Crystal	Space group	System	Method	Remark	Result	measured
CsBrF	I4/mmm, tetragonal	-	HSE06+D3	-	energy of formation -1.94 eV/atom	-
Ni8Si2As	C2/m, monoclinic	-	r2SCAN+rVV10	-	density 8.25 g/cm³; energy above competing phases 53 meV/atom; cohesive energy 5.07 eV/atom; states at Fermi level 0.58 per eV per atom	-
inverse Heusler Fe2CoGa	-	-	r²SCAN	-	bulk modulus 173 GPa	-
RbPrO2 (rubidium praseodymium oxide)	R-3m, rhombohedral	-	r²SCAN	-	energy of formation -2.74 eV/atom	-
Bi7Ta3O18 (bismuth tantalum oxide)	C2/m, monoclinic	iron dopant on a bismuth site	the study of a defect in HSE06 (with r2SCAN's lattice and size correction)	-	defect's acceptor level by HSE06, above the valence-band top 1.79 eV; defect's deepest level by HSE06, from the nearer band edge 1.79 eV	-
Ta5GaSn2	I4/mcm	-	r²SCAN	-	density 13.90 g/cm³; energy above competing phases 21 meV/atom; cohesive energy 6.28 eV/atom; states at Fermi level 0.56 per eV per atom	-
Ti-Hg-Bi compound Ti6HgBi	Pm-3, cubic	-	r²SCAN	-	shear modulus 57 GPa; Young's modulus 145 GPa	-
ZrGeTe3	Pnma	-	HSE	-	computed band gap 0.45 eV	-
YAs15O24	Pm, monoclinic	-	G0W0 with spin-orbit coupling	-	computed band gap 4.51 eV	-
TiVO3	R3c	-	r2SCAN+U+rVV10	-	shear modulus 83 GPa; Young's modulus 220 GPa	-
UCoAs2	P4/nmm	(101) surface, slab: large	r²SCAN	-	adsorption energy of C by r2SCAN 2.99 eV	-
Rh2Cu3	R-3m	-	r²SCAN	-	volume 12.6 Å³/atom	-
2H-NbSe2	-	(0001) surface	rev-vdW-DF2	-	work function 5.77 eV	NbSe2 (P63/mmc): work function 5.9 eV
Ba3Mo2O9 (barium molybdenum oxide)	R-3c, rhombohedral	-	r2SCAN+U	-	bulk modulus 77 GPa	-
PtCd7Sb16	I222	-	r2SCAN+rVV10	-	energy of formation 0.01 eV/atom	-
HfGeS3	Pnma, orthorhombic	(100) surface	r2SCAN+rVV10	-	surface energy 0.26 J/m2	-
CoSbS	P213, cubic	-	r2SCAN+rVV10	-	density 7.20 g/cm³; energy above competing phases 18 meV/atom; cohesive energy 3.98 eV/atom	density 7.08 g/cm³ (ullmannite type, high-pressure modification, 298 K, X-ray density)
Cd4GeSe6	Cc, monoclinic	-	r²SCAN	-	electronic permittivity by r2SCAN 6.90	-
Mg2NCl	R-3m, rhombohedral	-	r2SCAN+rVV10	-	bulk modulus 91 GPa	-
Al2Se2S	Imm2, orthorhombic	-	HSE	-	computed band gap 3.17 eV	-
HgAlI4 (mercury aluminum iodide)	P-1, triclinic	(101) surface	r2SCAN+rVV10	-	surface energy 0.14 J/m2	-
Sr-Tl compound Sr5Tl3	I4/mcm, tetragonal	-	GGA-PBEsol	-	net moment 0.00 μB/atom	-
AlSiSe3	P-31m	-	r2SCAN+rVV10	-	net moment 0.00 μB/atom	-
Nb-Pt compound Nb7Pt	P4/mmm, tetragonal	-	r²SCAN	-	energy of formation -0.24 eV/atom	-
Mg2ZnS3 (magnesium zinc sulfide)	Cc, monoclinic	-	r2SCAN+rVV10, without spin-orbit coupling, at 300 K	-	density-of-states mass of the electrons 0.26 mₑ; density-of-states mass of the holes 3.23 mₑ	-
CaPb3Se4	Cmmm	-	r2SCAN+rVV10	-	shear modulus 30 GPa; Young's modulus 77 GPa	-
orthorhombic ZnSnN2	Pna21, orthorhombic	(110) surface	r2SCAN+rVV10	may be polar	surface energy 1.82 J/m2	-
Sr-Cu-Sn compound SrCu4Sn2	I4/mcm, tetragonal	-	GGA-PBEsol	-	density 7.61 g/cm³; energy above competing phases 25 meV/atom; states at Fermi level 0.31 per eV per atom	-
Mn3Ni9Ga4	P4/mmm	-	r²SCAN	-	largest atomic moment 3.62 μB; magnetisation 0.95 T; size of the spin polarisation at Fermi level 0.00 %; lead of parallel spins over the best other order 24 meV per magnetic atom	-
Hf3Ni7	P-1	(-111) surface, no spin	r²SCAN	-	surface energy 2.38 J/m2	-
Bi2WO6 (bismuth tungsten oxide)	Aea2, orthorhombic	-	HSE	-	computed band gap 3.14 eV	-
Ca-Ti-Ir compound CaTi2Ir2	I4/mmm, tetragonal	(001) surface	r2SCAN+rVV10	-	surface energy 1.64 J/m2	-